Computed values

When rhombohedral chromium(III) selenide (R-3, no. 148) (ε_biax = +2.4% in the (0001) plane) is calculated with r2SCAN, the highest spin moment of any atom is 3.231 Bohr magnetons. In the lab, unstrained Cr2Se3 (R-3) shows an ordered moment of 2.6 μB (for Cr, 6.5 K, quoted from the magnetic structure study of Adachi et al.). When Cu3Ru (C2/m, no. 12) is calculated with PET-OMat-S (machine-learned potential), the G_VRH is 60.95 GPa, the Hill-averaged Young's modulus is 163.4 GPa, the Poisson's ratio (Voigt–Reuss–Hill average) is 0.340, the longitudinal sound velocity vl (polycrystalline) is 5.098 km s⁻¹, the shear sound speed (polycrystalline) is 2.507 km s⁻¹ and the elastic Debye temperature θD is 361.3 K. We ran HSE06 on GaAlIn4Se3S3 (Cm, no. 8) (under 1.5 GPa pressure) and found that its theoretical energy band gap is 1.4 eV. When a sheet of BiLiCl4 is calculated with PBEsol, the average nearest-neighbor distance is 2.631 Å, the distance between the outermost atomic planes is 3.092 Å, the a-axis length is 3.905 Å, the unit-cell edge length b is 6.649 Å and the mean distance between the lithium site and the 6 closest atoms is 2.619 Å. We ran PBEsol on Ag2Mg (Cmcm, no. 63) (under 4 GPa pressure) (remark: without LO-TO splitting) and found that its highest Γ-point phonon frequency is 283 cm^-1. We ran HSE06@PBE on a sheet of ordered W0.5Mo0.5SSe and found that its theoretical smallest valence-to-conduction band gap at the same k-point is 2.106 eV. We ran PBE on TaLi5O5 (C2/m, no. 12) (uniaxial [100] strain of +1.6%) and found that its a-axis length is 9.977 Å, its unit-cell edge length b is 4.009 Å, its c lattice constant is 5.850 Å, its D_calc is 4.438 g cm⁻³, its average nearest-neighbor distance is 1.980 Å and its shortest center-to-vertex distance in the Ta coordination polyhedron is 1.997 Å. When MoW2O9 (P-3m1, no. 164) is calculated with PBEsol (remark: doubtful: the gap is so narrow that the bands may be inverted), the effective mass of electrons is 0.22 m_0.